formula & space group & system & method & remark & result & measured \\
\hline
rhombohedral In$_2$Ga$_5$As$_7$ & R3m & (0001) biaxial strain, ε = +1% & DFT (LDA) & - & strain-induced change in total energy 2.145 meV/atom; average in-plane stress (σ$_{xx}$ + σ$_{yy}$)/2 (tensile > 0) 1.409 GPa & - \\
tetragonal TiNbCo$_6$ & P4/mmm & - & SevenNet-l3i5 (machine-learned potential) & - & softest optical mode frequency at q = 0 (negative if unstable) 111.0 cm⁻¹ & - \\
Ba2ZrSnO6 & P4/mmm & at 8 GPa & DFT-PBEsol & - & computed smallest direct gap 4.052 eV & BaZr0.5Sn0.5O3 (alloy, Pm-3m) at ambient pressure: band gap 4.2 eV (UV-vis diffuse reflectance at room temperature) \\
cubic NiSi$_2$ & Fm$\bar{3}$m & - & DFT-PBE & - & mean density of states in a window of roughly ±0.2 eV centred on E$_F$ 0.304 states/eV per atom; ⟨v$_F$⟩ 6.817 10⁵ m/s & - \\
Ge2SSe & Pmn21 & +2.4% biaxial strain in the (010) plane & DFT (LDA) & - & volume 21 Å3/atom & - \\
AgSbTe2 & R-3m & - & PW91 & - & mean density of states in a window of roughly ±0.2 eV centred on E$_F$ 0.271 states/eV per atom; ⟨v$_F$⟩ 7.168 10⁵ m/s & - \\
monoclinic Pb$_3$Si$_5$ & Cm & - & rev-vdW-DF2 & doubtful: it includes the strain energy of another functional's geometry & formation enthalpy 0.3 eV atom⁻¹ & - \\
hexagonal ordered Mg$_{0.5}$Zn$_{0.5}$O & P$\bar{6}$m2 & - & SevenNet-l3i5+D3(BJ) (machine-learned potential) & - & volume 11 Å3/atom & - \\
trigonal HfZrSO & P3m1 & - & DFT (LDA) & - & formation enthalpy -2.3 eV atom⁻¹ & - \\
monoclinic Sr$_2$HfZrO$_6$ & P2$_1$/c & - & DFT-r2SCAN & doubtful & m$_h$* (harmonic average over directions) 4.200 m₀ & - \\
BiSbSeTe2 & - & sheet & r²SCAN+D3(BJ) & doubtful & E$_{vac}$ − E$_{VBM}$ 5.1 eV & - \\
rhombohedral Ni$_3$S$_2$ & - & - & DFT-PBE & - & mean density of states in a window of roughly ±0.2 eV centred on E$_F$ 0.424 states/eV per atom; direction-averaged Drude plasma frequency 3.008 eV; basal-plane Drude plasma energy ħω_p 2.966 eV; c-axis Drude plasma frequency 3.089 eV; orientation-averaged ρλ product 19.21 10⁻¹⁶ Ω m²; ρ$_{0λ}$ within the basal plane 19.57 10⁻¹⁶ Ω m² & - \\
trigonal Sc$_5$TiN$_6$ & P$\bar{3}$m1 & - & AM05 & doubtful: it includes the strain energy of another functional's geometry & formation enthalpy -2.2 eV atom⁻¹ & - \\
orthorhombic SrLaFeO$_4$ & Cmcm & - & DFT-PBEsol & - & magnetic moment 0.5 Bohr magnetons per atom & - \\
rhombohedral ScGaSb$_2$ & R$\bar{3}$m & - & DFT-PBEsol & - & formation enthalpy -0.3 eV atom⁻¹ & - \\
monoclinic ZnSnO$_3$ & C2/m & - & DFT (LDA) & doubtful & m$_h$* (harmonic average over directions) 2.835 m₀ & - \\
cubic Co$_3$O$_4$ & - & -1.5% strain applied along the [001] axis & PET-MAD-S 1.6 (machine-learned potential) & - & volume 9 Å3/atom & unstrained Co3O4 (Fd-3m): volume 9.37 Å³/atom (diffraction) \\
PdIn2Zn & Pmm2 & on the lattice of PdCd2Zn & DFT-r2SCAN & - & mean density of states in a window of roughly ±0.2 eV centred on E$_F$ 0.277 states/eV per atom; ⟨v$_F$⟩ 7.800 10⁵ m/s & - \\
monoclinic SnGe$_2$SiO$_8$ & C2/m & (001) biaxial strain, ε = -3% & DFT (LDA) & - & m$_h$* (harmonic average over directions) 1.525 m₀; strain-induced change in total energy 21.98 meV/atom; average in-plane stress (σ$_{xx}$ + σ$_{yy}$)/2 (tensile > 0) -12.73 GPa & - \\
monoclinic BAlN$_2$ & C2 & - & DFT-PBEsol & - & minimum distance from Al to any other atom 1.801 Å & - \\
ZrSi5N8 & I-4 & - & PET-OMat-S+D3(BJ) (machine-learned potential) & - & formation enthalpy -1.1 eV atom⁻¹ & - \\
WReTe4 & P-6m2 & at 4 GPa & rev-vdW-DF2 & - & volume 24 Å3/atom & - \\
tetragonal ordered Sn$_{0.5}$Ge$_{0.5}$O & P4/nmm & (001) biaxial strain, ε = +1.5% & r²SCAN+rVV10 & - & volume 16 Å3/atom & - \\
cubic CuIn & Pm$\bar{3}$m & - & WC & - & mean density of states in a window of roughly ±0.2 eV centred on E$_F$ 0.402 states/eV per atom & - \\
CrSe2 & P63/mmc & - & r²SCAN+rVV10 & - & total energy relative to the octahedrally coordinated 1T polytype 217.9 meV/atom & - \\
tetragonal ordered In$_{0.5}$Al$_{0.5}$P & P$\bar{4}$m2 & -1% strain applied along the [110] axis & DFT-PBEsol & - & computed smallest direct gap 1.460 eV & In0.5Al0.5P (zincblende random alloy, F-43m): smallest direct gap 2.6 eV (film, low-temperature optical absorption) \\
rhombohedral MgRuO$_3$ & R$\bar{3}$ & constrained to the MgFeO$_3$ lattice & DFT-PBE & - & magnetic moment 0.1 Bohr magnetons per atom & - \\
trigonal MgMnTe$_2$ & P3m1 & - & DFT-PBEsol & - & volume 32 Å3/atom & - \\
Si5GeN8 & Pm & -3% biaxial strain in the (001) plane & GFN1-xTB (tight binding) & - & volume 11 Å3/atom & - \\
TiRuSb & F-43m & on the lattice of TiNiSb & DFT-PBEsol & - & average distance from each atom to its closest neighbor 2.543 Å; mean distance between the ruthenium site and the 8 closest atoms 2.543 Å & - \\
zinc-blende CdTe & - & +1% uniaxial deformation along [111], cell otherwise fixed & DFT-PBEsol & - & average distance from each atom to its closest neighbor 2.820 Å; shortest center-to-vertex distance in the Cd coordination polyhedron 2.820 Å; largest Cd–ligand distance in the first coordination shell 2.825 Å & - \\
rhombohedral ordered SnS$_{1.25}$Se$_{0.75}$ & R3m & (0001) biaxial strain, ε = +1.6% & GLLB-SC & - & m$_e$* 0.38 m₀ & - \\